DFT results

We ran SevenNet-0 (machine-learned potential) on pyrochlore Mn$_{2}$O$_{7}$Y$_{2}$ (+1% equibiaxial strain in (110)) and found that its volume per atom is 12 Å³ per atom. Experimentally, unstrained Mn2O7Y2 (Fd-3m) has a volume of 11.06 Å³/atom (298 K, diffraction). We ran PET-OMat-S (machine-learned potential) on cubic AgCo in Pm-3m, cubic and found that its energy relative to the Cmmm phase is 57.20 meV/atom. We ran rev-vdW-DF2 on Ag2Ga in P-62m and found that its DOS near E$_{F}$ (about ±0.2 eV) is 0.294 states/eV per atom. We ran SevenNet-l3i5 (machine-learned potential) on orthorhombic Si$_{4}$Ti$_{2}$VW in Pmm2, orthorhombic (-1.5% equibiaxial strain in (001)) (remark: doubtful: it relaxed to a cell whose proportions differ from the given one's by over 8%) and found that its E$_{strain}$ is 5.835 meV/atom and its mean in-plane stress (negative in compression) is -4.315 GPa. When orthorhombic Hg$_{3}$Sb in Pmmm, orthorhombic (under 4 GPa pressure) is calculated with DFT-PBEsol, the volumetric mass density is 13.14 g cm⁻³ and the (V − V$_{0}$)/V$_{0}$ is -6.433 %. We ran DFT (r2SCAN) on monoclinic GePt$_{8}$Si$_{7}$ in Pm, monoclinic (-0.75% equibiaxial strain in (010)) and found that its maximum distance from Pt to its first-shell neighbors is 2.987 Å and its strain perpendicular to the (010) plane is 0.900 %. When tetragonal N$_{2}$NbTi in P4/mmm, tetragonal is calculated with DFT-PBE, the DOS near E$_{F}$ (about ±0.2 eV) is 0.475 states/eV per atom and the ⟨v$_{F}$⟩ is 7.697 10⁵ m/s. We ran PET-OMAD-S (machine-learned potential) on In5P2AsBi2 in Cm and found that its formation energy from the elements is -0.1 eV atom⁻¹. When NbN in P63mc is calculated with DFT-PBE, the volumetric mass density is 6.704 g cm⁻³, the mean distance to the closest neighbouring atom is 1.984 Å, the a is 3.189 Å, the c lattice constant is 6.014 Å and the shortest Nb nearest-neighbor distance is 1.984 Å. Measurements on NbN (cubic, Fm-3m) find a density of 8.47 g/cm³ (298 K). We ran rSCAN on rhombohedral Ba$_{2}$OS in R-3m, rhombohedral (+2% (0001) biaxial strain, out-of-plane dimension fixed) and found that its theoretical E$_{g}$^dir is 2.462 eV. When hexagonal NbSe$_{4}$W in P-6m2, hexagonal (-3.6% (0001) biaxial strain, out-of-plane dimension fixed) is calculated with DFT (r2SCAN), the DOS near E$_{F}$ (about ±0.2 eV) is 0.460 states/eV per atom. When monoclinic InS in C2/m, monoclinic is calculated with PBE+D3(BJ), the volumetric mass density is 5.333 g cm⁻³, the mean distance to the closest neighbouring atom is 2.549 Å, the a is 11.65 Å, the cell parameter along the b axis is 3.962 Å, the c lattice constant is 4.244 Å and the conventional unit-cell parameter β is 111.0 °. In the lab, InS (Pnnm) shows a density of 5.18 g/cm³. We ran GFN1-xTB (tight binding) on Cu in Fm-3m and found that its volume per atom is 14 Å³ per atom. Experiment gives it a volume of 11.58 Å³/atom (diffraction). When an atomically thin sheet of SSeSn (biaxial in-plane strain ε = -0.8%) is calculated with r2SCAN+rVV10 (remark: doubtful), the ionization potential is 6.5 eV. When cubic Ba$_{2}$HfO$_{6}$Zr in Fm-3m, cubic (under 3 GPa pressure) is calculated with DFT (r2SCAN) (remark: doubtful), the hole conductivity effective mass (directional harmonic mean) is 1.246 m_e. When monoclinic HfO$_{8}$Ti$_{3}$ in Cm, monoclinic is calculated with GFN1-xTB (tight binding), the volume per atom is 11 Å³ per atom. When orthorhombic Cl$_{2}$O$_{2}$W in Pmc2$_{1}$, orthorhombic (uniaxially strained by -1% along [100]) is calculated with DFT (LDA) (remark: doubtful), the m$_{e}$* is 0.64 m_e. When cubic Br$_{6}$CeCs$_{3}$ in Fm-3m, cubic (under 1.5 GPa pressure) is calculated with DFT-PBEsol, the magnetic moment is 0.1 μB per atom. When tetragonal spinel Mn$_{3}$O$_{4}$ (uniaxially strained by -0.75% along [001]) is calculated with DFT-PBE (remark: not the ground state), the volume per atom is 12 Å³ per atom. Measurements on unstrained Mn3O4 (I41/amd) find a volume of 11.22 Å³/atom (diffraction). When tetragonal CdPb$_{2}$Sn$_{2}$Te$_{5}$ in P4mm, tetragonal is calculated with DFT (r2SCAN), the a is 4.451 Å, the c lattice constant is 16.02 Å, the volumetric mass density is 7.335 g cm⁻³ and the mean distance to the closest neighbouring atom is 3.111 Å. When GaVCGe in P3m1 (at 1.5 GPa) is calculated with PET-OMat-S (machine-learned potential), the volume per atom is 15 Å³ per atom. We ran MACE-MPA-0 (machine-learned potential) on hexagonal Li3P in P63/mmc (remark: without LO-TO splitting) and found that its top zone-centre optical mode is 438 cm-1. We ran DFT (r2SCAN) on AlCl₂ in Pnna, orthorhombic and found that its theoretical bandgap is 3.7 eV. When Ca2ZrTiO6 in Pmm2 is calculated with DFT-PBE, the formation energy from the elements is -3.1 eV atom⁻¹. We ran DFT-PBE on TaNb2VO10 in P-4 (remark: doubtful) and found that its m$_{e}$* is 0.95 m_e. We ran DFT (LDA) on a sheet of GeSb2Te4 (remark: doubtful) and found that its CBM depth below vacuum is 5.0 eV. We ran GFN1-xTB (tight binding) on trigonal SSe$_{7}$W$_{4}$ in P3m1, trigonal (-1% equibiaxial strain in (0001)) and found that its volume per atom is 18 Å³ per atom. When anatase O$_{2}$Ti in I4$_{1}$/amd, tetragonal (+2% equibiaxial strain in (001)) is calculated with DFT (r2SCAN) (remark: without LO-TO splitting), the top zone-centre optical mode is 595 cm-1. Measurements on unstrained O2Ti (anatase, I41/amd) find a highest zone-centre phonon of 639 cm⁻¹ (powder, Raman). When KCaCO3F in P-6m2 (+2% biaxial strain in the (0001) plane, other dimensions held) is calculated with DFT-PBE, the E$_{strain}$ is 3.530 meV/atom and the mean in-plane stress (negative in compression) is 2.206 GPa. We ran DFT-PBE on hexagonal CoTe in P6$_{3}$/mmc, hexagonal (+1.5% equibiaxial strain in (0001)) and found that its strain perpendicular to the (0001) plane is -1.111 %. When RbIn2FeF10 in Pmma is calculated with DFT (r2SCAN), the magnetic moment is 0.0 μB per atom. We ran DFT-PBEsol on rock-salt BrK and found that its volumetric mass density is 2.804 g cm⁻³, its mean distance to the closest neighbouring atom is 3.278 Å, its a is 6.556 Å and its ⟨d$_{NN}$⟩ (Br site, 6-fold coordination) is 3.278 Å. When it is measured, the density is 2.75 g/cm³ (rocksalt) and a = 6.598 Å (fcc, 298 K).